Calculated properties

1. Ni2YbAs2 in I4/mmm, (100) in-plane biaxial strain of +2%: SevenNet-0 (machine-learned potential) volume 16.7 Å³ per atom
2. TaInO4 in Cmcm, (001) in-plane biaxial strain of -1.6%: r²SCAN mean electron mass 0.57 electron masses
3. V8Ta in I4/mmm: r²SCAN density of states within about 0.2 eV of the Fermi level 1.549 states/eV per atom
4. Al2Ga2Sc3N7 in R3m: r²SCAN+D3(BJ)-ATM calculated smallest direct gap 1.705 eV
5. C42F28 in P-1: HSE06+D3 calculated band gap 2.04 eV
6. Al4Ga3N3As4 in Imm2, under +6.75% shear between [010] and [001]: MACE-MPA-0 (machine-learned potential) (remark: doubtful: it relaxed to a cell whose proportions differ from the given one's by over 8%) energy relative to the unstrained cell 10.32 meV/atom, shear stress 2.846 GPa
7. MnCuRbTe2 in I-4m2: HSE12s net moment 1.00 μB per atom
8. RhNb in P4/mmm: GGA-PBEsol density of states within about 0.2 eV of the Fermi level 0.813 states/eV per atom, mean Fermi velocity 6.169 10⁵ m/s, shear modulus (Hill average) 90.52 GPa, Young's modulus (Hill average) 241.6 GPa, elastic constant C11 394.5 GPa, elastic constant C12 133.9 GPa
9. Ni7Fe2 in P-62m, (10-10) in-plane biaxial strain of -1.2%: r²SCAN net moment 1.15 μB per atom
10. ZrTeFI in R3m, using the ZrTeHI cell parameters: r²SCAN+rVV10+SOC calculated band gap 0.16 eV
11. RhRbCsCl4Br2 in I-4m2: GGA-PBEsol transverse speed of sound in a polycrystal 1.225 km/s, elastic Debye temperature 133.2 K
12. InPtTi in P63/mmc: MS-B86bl volume 17.3 Å³ per atom
13. Hg3CdTe4 in I-42m: r²SCAN bulk modulus 40 GPa
14. In3B2P5 in R-3m: MACE-MPA-0 (machine-learned potential) (remark: doubtful: it relaxed to a cell whose proportions differ from the given one's by over 8%) lowest optical phonon at the zone centre (negative if imaginary) -46.33 cm⁻¹
15. HfSiO4 in Pmmm: GGA-PBEsol density 7.244 g/cm³, mean distance to the nearest neighbour 1.890 Å, lattice constant a 2.956 Å, lattice constant b 6.412 Å, lattice constant c 6.545 Å, mean distance from the Hf site to its 6 nearest neighbours 2.015 Å [observed: HfSiO4 (hafnon (zircon type), I41/amd): density = 6.97 g/cm³]
16. NaGaHfTe4 in Cm: LDA density of states within about 0.2 eV of the Fermi level 0.153 states/eV per atom
17. Pd3TeSSe4 in P3m1, (0001) biaxial strain, ε_∥ = +1.5%, ε_⊥ = 0: r²SCAN+D3(BJ) density of states within about 0.2 eV of the Fermi level 0.420 states/eV per atom, energy relative to the unstrained cell 5.386 meV/atom, mean in-plane stress, positive in tension 2.844 GPa
18. HgZn3S3Se in P3m1: Stillinger-Weber (force field) (remark: without LO-TO splitting) top optical phonon 457 cm⁻¹
19. NbSi2O6 in P-31m, [0001] axis strained by +1.5%, remaining dimensions unchanged: BLYP density of states within about 0.2 eV of the Fermi level 0.650 states/eV per atom
20. VSi2 in Pnma: HSE06 calculated band gap 0.00 eV [observed: VSi2 (P6222): band gap = 0 eV (a metal, no gap)]
21. AgK5O2Se in P4/mmm: r²SCAN+rVV10 volume 27.8 Å³ per atom
22. AgSn2Se3 in C2/m, Immm order: SCAN+rVV10 calculated band gap 0.00 eV
23. HgI in I4/mmm, 1 GPa: r²SCAN+D3(BJ) mean electron mass 0.19 electron masses
24. Cu2SrGeS4 in P3221: SevenNet-l3i5 (machine-learned potential) volume 21.1 Å³ per atom [observed: Cu2SrGeS4 (P32): volume = 20.81 Å³/atom (diffraction)]
25. Cr5Co3 in Cmmm: MACE-MPA-0 (machine-learned potential) volume 11.1 Å³ per atom
26. BaCdS2O8 in R-3: MS-PBEl (remark: doubtful) hole mass (harmonic mean over directions) 3.708 m_e
27. Cu6IrNi in P4/mmm: GGA-PBEsol density of states within about 0.2 eV of the Fermi level 0.741 states/eV per atom
28. CaC2 in I4/mmm, at 8 GPa: GW (G0W0@PBE) calculated smallest direct gap 3.685 eV
29. Ti5Si3 in P63/mcm: LDA density of states within about 0.4 eV of the Fermi level 0.739 states/eV per atom
30. In2Ga2SeTe3 in R3m, -3.6% biaxial strain in the (0001) plane: N12 (remark: doubtful) density of states within about 0.2 eV of the Fermi level 0.347 states/eV per atom
31. AgBC4PN3 in R3m, -2.4% [11-20] uniaxial strain: GGA-PBEsol volume 19.8 Å³ per atom
32. TlKC2O6 in R-3: r²SCAN calculated band gap 2.28 eV